Calculated properties

According to r²SCAN, CdZn3SiO6 (#160) has a CBM effective mass of 0.21 m₀. According to r²SCAN, HgZn4S2Se3 (#160) (remark: without LO-TO splitting) has an ω_max(Γ) of 330 cm-1. As measured, LiCdPO4 (Pna21) has a volume of 11.54 Å³/atom (diffraction). At the r²SCAN level, LiCdPO4 (I-4) shows a V/N of 13.2 A^3/atom. At the HISS level, In3AlAs4 (R3m) shows a V/N of 26.5 A^3/atom. At the GW (G0W0@HSE06) level, CaAg2GeS4 (#23) shows a calculated electronic band gap of 1.50 eV. According to r²SCAN+rVV10, Bi2As2STe5 (#160) has a lowest optical phonon frequency at Γ (imaginary shown as negative) of 15.18 cm-1. At the PET-MAD-S 1.6 (machine-learned potential) level, BaMgSeS (#25) shows an E_form of -1.99 eV per atom. At the r²SCAN level, the Sc-Au-Zn compound Sc2AuZn (#123) shows a V/N of 18.9 A^3/atom.